DFT results

Zn3SeTe2 (Cc); PET-OMat-S (machine-learned potential); lowest optical phonon at the zone centre (negative if imaginary) 39.91 cm⁻¹
Ni2 P3 Ti4 (Amm2); DFT-HSE06 (remark: doubtful: it includes the strain energy of another functional's geometry); formation energy -1.18 eV/atom
Pt9InSn2 (P4/mmm), neutral Sn vacancy, 24-atom cell, from the pure elements; PET-OMat-S (machine-learned potential); formation energy 2.59 eV
indium(II) telluride (I4/mcm), Y at the In position (4-fold site), 1 in 16; DFT-HSE06; theoretical widest gap near the Fermi level 0.452 eV; theoretical gap between filled and empty levels 0.452 eV; vs experiment: undoped InTe (I4/mcm): band gap = 0.22 eV (polycrystal, optical absorption)